Compound	Space group	Case	Theory	Remark	Result	experimental value
La2MnIr4As3	P-4m2	-	PBEsol+SOC	not the ground state	average DOS within approximately ±0.2 eV of the Fermi level 0.559 states/eV per atom; max. atomic spin moment m_s 2.256 Bohr magnetons; largest orbital moment magnitude on any atom 0.058 Bohr magnetons	-
Cu3AsS4	P-43m	+3% [001] uniaxial strain	AM05	-	average DOS within approximately ±0.2 eV of the Fermi level 0.304 states/eV per atom	-
NbPtS2Se2	Pm	under 4 GPa pressure	OFR2	-	average DOS within approximately ±0.2 eV of the Fermi level 0.460 states/eV per atom	-
Ti2SSeTe2	R3m	lattice parameters set to Mo2SSeTe2 values	DFT (LDA)	-	average DOS within approximately ±0.2 eV of the Fermi level 0.794 states/eV per atom	-
PtTaS2Te2	P3m1	-	DFT (LDA)	-	average DOS within approximately ±0.2 eV of the Fermi level 0.556 states/eV per atom	-
Ce2Ru2Al2C	C2/m	-1.5% uniaxial strain along [100]	DFT-PBEsol	-	average DOS within approximately ±0.2 eV of the Fermi level 1.749 states/eV per atom; spin polarization near the Fermi level 46.23 %; max. atomic spin moment m_s 0.364 Bohr magnetons; elastic strain energy 0.696 meV/atom; tension-positive uniaxial stress -0.961 GPa	-
TiCo7	Fm-3m	-	DFT-r2SCAN	doubtful	average DOS within approximately ±0.2 eV of the Fermi level 0.617 states/eV per atom; spin polarization near the Fermi level -75.08 %; max. atomic spin moment m_s 2.083 Bohr magnetons	-
ScIn4	P21/m	lattice parameters set to YIn4 values	TM	-	average DOS within approximately ±0.2 eV of the Fermi level 0.504 states/eV per atom	-
TiWMn	I4mm	biaxial ε_∥ = -1%, (110) plane	mBEEF	doubtful: the differences between the cells may be largely numerical noise or rounding	average DOS within approximately ±0.2 eV of the Fermi level 0.429 states/eV per atom; average v_F 5.545 10⁵ m/s	-
Ni2CoAl3	P4/mmm	-	DFT-HSE06	-	average DOS within approximately ±0.2 eV of the Fermi level 0.244 states/eV per atom	-
MnB2	Pmmn	-	DFT-PBEsol	-	average DOS within approximately ±0.2 eV of the Fermi level 0.530 states/eV per atom; spin polarization near the Fermi level -8.46 %; max. atomic spin moment m_s 0.245 Bohr magnetons	MnB2 (P6/mmm): ordered moment 2.6 μB (for Mn, by neutron diffraction)
NbRuCoPt	Pmmm	+3% biaxial strain in the (001) plane, other dimensions held	DFT-HSE06	-	average DOS within approximately ±0.2 eV of the Fermi level 0.278 states/eV per atom; average v_F 6.649 10⁵ m/s	-